First-principles data

## antifluorite lithia
r2SCAN results
volume: 8.0 Å³/atom
lab value: volume 8.19 Å³/atom (diffraction)

## Ra2SiS4 (Pnma)
r2SCAN results
volume: 28.0 Å³/atom

## MgAl2SnN4 (Pmn21)
r2SCAN results
volume: 12.0 Å³/atom

## KTeF5 (potassium pentafluorotellurate(IV)) (Pbcm)
r2SCAN results
volume: 17.4 Å³/atom
lab value: volume 17.39 Å³/atom (diffraction)

## Mg2Ge2As3P (C2)
r2SCAN results
volume: 23.9 Å³/atom

## Ba15SnTe8O40 (P1)
r2SCANh results
volume: 15.7 Å³/atom

## Sc7In3N2 (Cmmm)
r2SCAN results
volume: 18.6 Å³/atom

## La2Cu3In5 (Ibam)
r2SCAN results
volume: 22.7 Å³/atom

## Cu7Ge (Pmmn)
r2SCAN results
volume: 11.9 Å³/atom

## DyNi3As2 (C2/m)
r2SCAN results
volume: 14.6 Å³/atom

## La3GeCl3 (I4132)
r2SCAN+rVV10 results
volume: 30.2 Å³/atom

## Nb2NiSe4 (P-3m1)
r2SCAN+rVV10 results
volume: 19.0 Å³/atom

## ZnSn2O5 (Cmcm)
r2SCANh results
volume: 12.9 Å³/atom

## Sc3Cu (Pnma)
r2SCAN+rVV10 results
volume: 20.7 Å³/atom

## K2Cd2O3 (P21/c)
r2SCAN results
volume: 18.2 Å³/atom
lab value: volume 18.24 Å³/atom (diffraction)

## MnFe3Al4 (P4/mmm)
r2SCAN results
volume: 13.0 Å³/atom

## orthorhombic La2CoO4 (Cmce)
HSE06 results
volume: 13.8 Å³/atom
lab value: volume 13.50 Å³/atom (diffraction)

## BiNb3O9 (P21/m)
HSE06 results
volume: 12.9 Å³/atom

## ScNi2Si2 (I4/mmm)
r2SCAN results
volume: 13.7 Å³/atom

## Ga16Mo7SeO48 (Fmmm)
r2SCANh results
volume: 10.1 Å³/atom

## Fe4Al3 (I4/mmm)
r2SCAN results
volume: 12.7 Å³/atom

## Bi24TcAs7S48 (P1)
r2SCAN+rVV10 results
volume: 25.1 Å³/atom

## Cu16Zn7NiSn8Se24S8 (P1)
r2SCAN results
volume: 22.1 Å³/atom

## CsScW2O8 (P-3m1)
r2SCAN results
volume: 20.1 Å³/atom